According to LDA, TeAsI in P63mc has a volume of 30 Å³ per atom.
At the PBEsol on HSE06 bands+SOC level, tetragonal SiS2 in I-42d, no. 122 shows an electron mobility at 300 K (mean over directions) of 130.8 cm²/(V s), an electron mobility at 300 K (in the basal plane) of 119.2 cm²/(V s), an electron mobility at 300 K (along c) of 154.1 cm²/(V s), an electron mobility at 300 K (along the stress) of 119.2 cm²/(V s), an electron mobility at 300 K (across the stress, on average) of 136.7 cm²/(V s) and a hole mobility at 300 K (mean over directions) of 23.15 cm²/(V s).
According to MACE-MPA-0 (machine-learned potential), BaPdO3 in C2/m, no. 12 has a lowest optical phonon at the zone centre (negative if imaginary) of 46.34 cm⁻¹.
According to HSE06, zinc-blende GaAs in F-43m has a volume of 23 Å³ per atom. As measured, it has a volume of 22.59 Å³/atom (diffraction).
At the HSE06+D3(BJ) level, Sn2Se3Te in P3m1, no. 156 shows a shear modulus (Hill average) of 20.99 GPa, a Young's modulus (Hill average) of 53.46 GPa, an elastic constant C11 of 102.5 GPa, an elastic constant C12 of 32.61 GPa, an elastic constant C13 of 20.87 GPa and an elastic constant C33 of 40.65 GPa.
According to optB86b-vdW, D022 TaAl3 in I4/mmm (+2% biaxial strain in the (001) plane) (remark: without LO-TO splitting) has a highest zone-center phonon frequency of 325 cm⁻¹.
According to PBEsol, CaPdCu in Imma, no. 74 (remark: without LO-TO splitting) has a highest zone-center phonon frequency of 241 cm⁻¹.
At the PBEsol level, BaSrMgP2 in Cm, no. 8 shows a longitudinal speed of sound in a polycrystal of 4.628 km/s, a transverse speed of sound in a polycrystal of 2.678 km/s and an elastic Debye temperature of 291.9 K.
According to r2SCAN, Sc3Cu2 in I4/mmm (at 4 GPa) has a lowest optical phonon at the zone centre (negative if imaginary) of 121.8 cm⁻¹.
At the LDA level, TiMnRhGe in F-43m shows a volume of 13 Å³ per atom.
According to HSE06, ZrNbSb in I4/mmm, no. 139 (remark: without LO-TO splitting) has a highest zone-center phonon frequency of 250 cm⁻¹.
At the PET-OMat-S (machine-learned potential) level, MgHgSn2As4 in I-4, no. 82 shows a shear modulus (Hill average) of 21.25 GPa, a Young's modulus (Hill average) of 55.02 GPa, an elastic constant C11 of 62.67 GPa, an elastic constant C12 of 36.00 GPa, an elastic constant C13 of 35.61 GPa and an elastic constant C33 of 61.94 GPa.
At the PBEsol level, SnGe5 in P3m1, no. 156 shows a density of states within about 0.2 eV of the Fermi level of 0.057 states/eV per atom.
According to PBEsol, PtNiCu2 in I4/mmm, no. 139 has a transverse speed of sound in a polycrystal of 2.171 km/s and an elastic Debye temperature of 317.4 K.
According to PBEsol, CrMn2Si in Fm-3m has a bulk modulus of 288 GPa.
According to MS0, CdNi in R-3m, no. 166 has a density of states within about 0.2 eV of the Fermi level of 0.859 states/eV per atom.